DFT results

Q: What does PET-OMat-S (machine-learned potential) give for tetragonal WZnO4 (I41/a)?
A: The volume is 11.7 Å³/atom.
Measurements on WZnO4 (P2/c) find a volume of 11.03 Å³/atom (diffraction).

Task: estimate the PET-MAD-S 1.6 (machine-learned potential) result for Nb2V3Al (P63/mmc).
Answer: volume 15.5 Å³/atom

Q: What does PET-OMAD-S (machine-learned potential) give for tetragonal ordered Mg0.8Zn0.2Rh (P4/mmm)?
A: The volume is 14.3 Å³/atom.

Q: What does rVV10 give for monoclinic V2PtSe6 (C2/m)?
A: The volume is 21.5 Å³/atom.

Task: estimate the r2SCAN result for orthorhombic Sn2Lu (Cmcm).
Answer: volume 25.0 Å³/atom

Task: estimate the r2SCAN+rVV10 result for HfSnPtS6 (P312).
Answer: volume 22.2 Å³/atom

Task: estimate the r2SCAN result for monoclinic Hg2MgSTeSe (Cm).
Answer: volume 29.0 Å³/atom

Q: What does PET-OMAD-S (machine-learned potential) give for monoclinic ordered Hg0.4Zn0.6Se0.4S0.4Te0.2 (Pm)?
A: The volume is 24.6 Å³/atom.

Task: estimate the r2SCAN+rVV10 result for Pt2Ni3Al5 (P4/mmm).
Answer: volume 12.7 Å³/atom

Q: What does LDA give for monoclinic SnNaF2Br (P21/m)?
A: The volume is 19.3 Å³/atom.

Q: What does HSE06 give for tetragonal AlHgCdAgTe4 (I-4)?
A: The volume is 33.0 Å³/atom.

Task: estimate the PET-OMat-S (machine-learned potential) result for orthorhombic NiScP (Pnma).
Answer: volume 14.0 Å³/atom

Q: What does PET-OMAD-S (machine-learned potential) give for Hf2Mo3Si4 (P21/c)?
A: The volume is 15.2 Å³/atom.

Q: What does PET-OMat-S (machine-learned potential) give for Ti6NbVCo8 (I4/mmm)?
A: The volume is 13.3 Å³/atom.

Task: estimate the vdW-DF2 result for orthorhombic ordered GaSb0.5P0.5 (Pmc21).
Answer: volume 27.9 Å³/atom

Task: estimate the PBEsol result for orthorhombic Ag2BaGeSe2S2 (Fmm2).
Answer: volume 24.3 Å³/atom